Computed values

[GGA-PBEsol] Mg3Zn2Se5 in I-4m2, +2% uniaxial strain along [110]: volume = 24.7 Å^3/atom
[r²SCAN] Rh3P2 in P-4m2: volume = 13.9 Å^3/atom
[r2SCAN+SOC] Mg3Hf2 in R-3m: volume = 22.6 Å^3/atom
[r²SCAN] TiNbMo in Imma: volume = 17.7 Å^3/atom
[rev-vdW-DF2] AlSbSiS in P3m1: volume = 25.7 Å^3/atom
[r²SCAN] BeZn3Te4 in I-42m, +1% biaxial strain in the (001) plane: volume = 27.2 Å^3/atom
[BEEF-vdW] CuSn5 in Cmmm: volume = 25.8 Å^3/atom
[optB88-vdW] HfTaAg in P4/nmm: volume = 18.9 Å^3/atom
[GGA-PBEsol] Zr2NbRuN4 in Pmm2: volume = 11.3 Å^3/atom
[AM05] SiWCN in P3m1: volume = 10.7 Å^3/atom
[r²SCAN] Ag2CdSnSe4 in Pm: volume = 28.3 Å^3/atom
[r²SCAN] Sc4PSe3 in Pm-3m, -2% biaxial strain in the (111) plane: volume = 19.5 Å^3/atom
[r²SCAN] TaTi2SiC4 in P3m1, -2.4% uniaxial strain along [0001]: volume = 12.6 Å^3/atom
[r²SCAN] ZrAu2Al in Fm-3m: volume = 18.0 Å^3/atom
[GGA-PBEsol] Rb2NaRhI4Br2 in C2/m: volume = 37.3 Å^3/atom
[GGA-PBEsol] La4Y4BiSb3 in I4mm: volume = 30.4 Å^3/atom
[optPBE-vdW] Sc4SnO2Se in P-6m2: volume = 16.4 Å^3/atom
[r²SCAN] InAl3As4 in Amm2: volume = 24.2 Å^3/atom
[r2SCAN+rVV10] CoAl2 in Fm-3m: volume = 14.7 Å^3/atom
[PET-OMat-S (machine-learned potential)] Cu2GeSeTe2 in Cmc21: volume = 25.8 Å^3/atom
[r2SCAN+D3(BJ)] HgPSeS2 in C2/m: volume = 23.7 Å^3/atom
[LDA] HfO2 in P42/nmc: volume = 10.6 Å^3/atom; vs experimental value: HfO2 (P21/c): volume = 11.53 Å³/atom (diffraction)
[optB86b-vdW] CaAgAs in I4/mmm: volume = 21.8 Å^3/atom; vs experimental value: CaAgAs (P-62m): volume = 21.32 Å³/atom (diffraction)
[SevenNet-0 (machine-learned potential)] Zr3W2AlC2 in P3m1: volume = 16.4 Å^3/atom